Computed values

* InGaO3 (R-3), +2.25% [1-100]/[11-20] shear strain: DFT-LDA (remark: doubtful) hole eff. mass (directional harmonic avg.) 1.563 m0
* NiAg3 (Pm-3m): PET-OMat-S (machine-learned potential) volume 16.0 Å³/atom
* In3Ga2P2As3 (R3m), at p = 3 GPa: r2SCAN meta-GGA change in cell volume -4.038 %
* GaAl2N3 (Cm): PET-OMat-S (machine-learned potential) volume 11.0 Å³/atom
* BN (F-43m), +1% biaxial strain in the (001) plane: GGA-PBE total (electronic + ionic) dielectric constant 7.0; vs expt.: unstrained BN (zincblende, F-43m): static permittivity = 7.1
* Al4P3As (R3m), +6.75% shear strain between [1-100] and [0001]: GGA-PBE (remark: without LO-TO splitting) highest phonon wavenumber at q = 0 (without LO–TO splitting) 445 cm-1
* Mo4STe7 (Pm): rev-vdW-DF2 volume 24.5 Å³/atom
* HfTi2Nb3C5N (Cm), +6.75% [001]/[010] shear strain: r2SCAN meta-GGA average DOS within approximately ±0.4 eV of the Fermi level 0.286 states/eV per atom, strain energy per atom 34.87 meV/atom, shear stress 15.19 GPa
* ordered Sn0.625Ge0.375 (P-43m), under biaxial strain of -2.4% in the (001) plane: MACE-MPA-0 (machine-learned potential) strain energy per atom 5.000 meV/atom, mean in-plane stress (negative in compression) -1.134 GPa
* CaPbCl4 (P4/nmm): rev-vdW-DF2 ρ_calc 4.088 g/cm3, average nearest-neighbor distance ⟨dNN⟩ 2.793 angstrom, lattice constant a 5.406 angstrom, cell parameter along the c axis 10.81 angstrom, avg. NN distance at the Pb site (5 neighbors) 2.815 angstrom
* CaMgNH (I41md): GGA-PBE G_Hill 54.63 GPa, modulus of elasticity (Hill average) 129.2 GPa, elastic stiffness coefficient c11 162.2 GPa, elastic stiffness coefficient c12 39.39 GPa, elastic stiffness coefficient c13 32.93 GPa
* TaRuCu2 (P4/mmm): GGA-PBE orientationally averaged ρλ figure of merit 11.14 10⁻¹⁶ Ω m², basal-plane ρλ 9.191 10⁻¹⁶ Ω m², ρλ along the c-axis 19.34 10⁻¹⁶ Ω m², ν_VRH 0.355, polycrystalline longitudinal elastic wave velocity vl 4.849 km/s, polycrystalline transverse sound velocity 2.298 km/s
* Cu2CdO4 (I41/a): DFT-LDA volume 10.3 Å³/atom
* EuGd2Ta2O9 (I4/mmm): PBE+U formation enthalpy -3.54 eV atom⁻¹
* In2Ga3AuBi6 (P3m1): PET-OMAD-S (machine-learned potential) lowest q = 0 optical phonon frequency ν_opt (minus sign if imaginary) 12.98 cm-1
* HfGeO4 (P4/nbm): MACE-MPA-0 (machine-learned potential) (remark: without LO-TO splitting) highest phonon wavenumber at q = 0 (without LO–TO splitting) 757 cm-1
* Zn6AlBi (R-3m): GGA-PBE average DOS within approximately ±0.2 eV of the Fermi level 0.359 states/eV per atom
* zinc blende InN: GGA-PBE volume 16.0 Å³/atom; vs expt.: InN (P63mc): volume = 15.39 Å³/atom (diffraction)
* Rb4Au7Sn2 (R-3m): r2SCAN meta-GGA volume 30.5 Å³/atom; vs expt.: volume = 29.88 Å³/atom (diffraction)
* Pb2ZrTiO6 (P4/mmm): r2SCAN meta-GGA lowest q = 0 optical phonon frequency ν_opt (minus sign if imaginary) -225.6 cm-1
* MnCoPd3Cu3 (P-4m2): SCAN magnetization M 0.90 μB/atom
* ordered Cd0.5Hg0.5Br2, isolated sheet: HSE06 hybrid DFT ionisation energy 7.90 eV
* AgFeSi2O6 (C2/c): PBE+U lattice constant a 9.887 angstrom, b-axis lattice constant 9.046 angstrom, cell parameter along the c axis 5.405 angstrom, cell angle beta (conventional cell) 107.4 deg
* PbSrZrSnO6 (P4/mmm): vdW-DF-C09 calculated electronic band gap 1.55 eV